First-principles data

InCuBa2O3S [P4/nmm, No. 129] by HSE06 hybrid DFT -> crystallographic density Dx 6.225 g cm⁻³, average nearest-neighbor distance ⟨dNN⟩ 2.325 Å, unit-cell parameter a 4.173 Å, c-axis lattice parameter 16.34 Å, average distance from the Ba site to the atoms in its nearest-neighbour shell 2.677 Å
Sr3Sb2O8 [R-3m, No. 166] by mTASK -> calculated minimum direct band gap 4.834 eV
Mo5Ti3 [Imm2, No. 44] by DFT (PBEsol) -> cell volume per atom 15.3 Å^3/atom
IrZrSr2O6 [C2/m, No. 12] by BEEF-vdW -> net magnetic moment μ 0.10 μB/atom
SeF6 [Im-3m], at 6 GPa by r2SCAN+D3(BJ) -> elastic tensor component C11 163.9 GPa, elastic tensor component C12 12.94 GPa, elastic tensor component C44 -6.84 GPa
In4NP2As [Pmm2, No. 25], Pmm2-type order, 29% pairs of dissimilar atoms by HSE06 hybrid DFT -> calculated band gap 0.24 eV
A15 Ta by r2SCAN meta-GGA -> cell volume per atom 18.5 Å^3/atom; vs expt.: Ta (P-421m): volume = 18.34 Å³/atom (diffraction)
Co4NbTi [F-43m, No. 216] by r2SCAN meta-GGA -> cell volume per atom 12.6 Å^3/atom
CuBiS2 [I-42d], on the lattice of CuInS2 by HSE06 hybrid DFT -> calculated minimum direct band gap 0.980 eV; vs expt.: unstrained CuBiS2 (Pnma): band gap = 1.65 eV (approximate value)
C22H24Te4 [P-1] by DD-r2SCANH -> calculated band gap 2.54 eV
AlZn2Au4 [I4/mmm, No. 139], (001) in-plane biaxial strain of +2.4% by revTPSS -> DOS near EF (about ±0.2 eV) 0.298 states/eV per atom
NiCo3Ta2Si6 [R3m, No. 160], at p = 6 GPa by vdW-DF-C09 -> calculated band gap 0.00 eV